ReSTe (P63mc); PBE+rVV10L; cell volume per atom 20.8 Å^3/atom; vs experiment: ReSTe (F-43m): volume 21.11 Å³/atom (296 K, diffraction)
ordered MgS₀.₈Te₀.₂ (I4̄m2), (100) face, thickness t = 8.3 Å; GGA-PBEsol; computed lowest direct band-gap energy E_dir 1.844 eV
AgCdLi₂ (F4̄3m); PBE+D3; density of states within about 0.2 eV of the Fermi energy 0.358 states/eV per atom; mean carrier speed at the Fermi energy 9.435 10⁵ m/s
HfZrSe4 (I-4m2), (100) surface, 5.3 Å film; LAK; computed lowest direct band-gap energy E_dir 1.387 eV